Calculated properties

Formula, Symmetry, Case, Method, Remark, Result, experiment
rhombohedral CdPbS2, R-3m, using the PbCdSe2 cell parameters, PET-OMAD-S (machine-learned potential), -, shear modulus (Hill average) 12.38 GPa; Young's modulus (Hill average) 33.74 GPa; elastic constant C11 61.85 GPa; elastic constant C12 34.44 GPa; elastic constant C13 25.82 GPa; elastic constant C33 73.30 GPa, -
hexagonal Pd5Ca, P6/mmm, -, DFT-PBEsol, -, lattice constant a 5.257 Å; lattice constant c 4.385 Å; density 9.052 g/cm³; mean distance to the nearest neighbour 2.709 Å, "a = 5.147, c = 4.224 Å (diffraction)"
B20 RuSi, -, under biaxial strain of +1.2% in the (001) plane, DFT-PBEsol, -, density 8.214 g/cm³; mean distance to the nearest neighbour 2.386 Å; shortest distance from Ru to its first shell of neighbours 2.386 Å; longest distance from Ru to its first shell of neighbours 2.893 Å; strain normal to the (001) plane -1.202 %, "unstrained RuSi (cubic, T^4, P213): density 8.3 g/cm³"
rhombohedral Bi, -, shear strain of +3% between the [0001] and [11-20] directions, DFT-PBE, -, calculated band gap 0.00 eV, "unstrained Bi (R-3m): smallest direct gap 0.01 eV (0 K, L-point gap of a semimetal, indirect band overlap)"
tetragonal ordered NaTa0.5Nb0.5O3, P4/mmm, -4.5% strain applied along the [100] axis, DFT-PBEsol, -, lattice constant c 7.944 Å; density 5.808 g/cm³; mean distance to the nearest neighbour 2.092 Å; shortest distance from Nb to its first shell of neighbours 1.884 Å; longest distance from Nb to its first shell of neighbours 1.986 Å; mean transverse strain 0.659 %, -
rhombohedral ordered ZnS0.5Te0.5, R3m, -, DFT (r2SCAN), -, volume 23.7 Å³ per atom, -
cubic ordered Sn0.125Si0.875, P-43m, -, DFT (LDA), -, shear modulus (Hill average) 53.88 GPa; Young's modulus (Hill average) 133.3 GPa; elastic constant C11 138.6 GPa; elastic constant C12 57.34 GPa; elastic constant C44 65.07 GPa, -
trigonal HfRbCsF6, P3m1, -, GW (G0W0 from PBE), -, calculated band gap 10.70 eV, -
monoclinic Al2GaIn3N6, Cm, under biaxial strain of +1.2% in the (001) plane, DFT-PBEsol, -, longest distance from In to its first shell of neighbours 2.205 Å; strain normal to the (001) plane -1.021 %, -
rhombohedral Sn2Li2C3, R3m, under biaxial strain of +0.8% in the (0001) plane, PET-OMAD-S (machine-learned potential), -, "energy relative to the unstrained cell 1.157 meV/atom; mean in-plane stress, positive in tension 1.647 GPa", -
orthorhombic NiCo2Fe, Cmmm, under biaxial strain of -1.5% in the (001) plane, DFT-PBE, -, volume 10.9 Å³ per atom, -
hexagonal NbHfP2, P-6m2, -0.75% strain applied along the [1-100] axis, DFT-PBEsol, -, mean transverse strain 0.227 %, -
Ca2TiSnO6, Fm-3m, -, DFT-PBEsol, -, calculated band gap 3.28 eV, -
alpha-BeI2, Ibam, "+1.6% uniaxial deformation along [001], cell otherwise fixed", PBE+D3(BJ), "doubtful: a control may not isolate what it is meant to, or may not be quite as described", "energy relative to the unstrained cell 0.780 meV/atom; uniaxial stress, positive in tension 0.499 GPa", -
cubic Co4YLu, F-43m, -, DFT-PBE, -, volume 15.0 Å³ per atom, -
SnSiO4, Pc, -, HSE06@PBE, -, calculated band gap 4.42 eV, -
trigonal ordered ReSe0.5Te1.5, P3m1, -, DFT (r2SCAN), -, net moment 0.30 μB per atom, -
hexagonal CuO, P6_3/mmc, under an applied pressure of 1 GPa, PBE+D3(BJ), -, volume 12.3 Å³ per atom, CuO (C2/c) at ambient pressure: volume 10.13 Å³/atom (diffraction)
rhombohedral ordered Mg0.5Zn0.5O, R-3m, -, DFT-PBE, -, calculated smallest direct gap 2.716 eV, "Mg0.5Zn0.5O (alloy, P63mc): band gap 4.5 eV (film)"
rhombohedral ordered AgTa0.5Nb0.5O3, R3, -, MACE-MPA-0 (machine-learned potential), -, shear modulus (Hill average) 39.02 GPa; Young's modulus (Hill average) 105.9 GPa; elastic constant C11 201.8 GPa; elastic constant C12 103.2 GPa; elastic constant C13 82.58 GPa; elastic constant C33 176.8 GPa, -
Al3InP4, P-43m, -, GFN1-xTB (tight binding), -, volume 22.6 Å³ per atom, -
rhombohedral NbKSe3, R3m, -, DFT-PBE, without LO-TO splitting, top optical phonon 261 cm⁻¹, -
tetragonal ordered Mo0.5W0.5S3, P4mm, -, PET-MAD-S 1.6 (machine-learned potential), doubtful: it relaxed to a cell whose proportions differ from the given one's by over 8%; without LO-TO splitting, top optical phonon 531 cm⁻¹, -
monoclinic Mn3SnO7, P2_1/m, -, PBE+U, -, largest spin moment on one atom 3.940 μB, -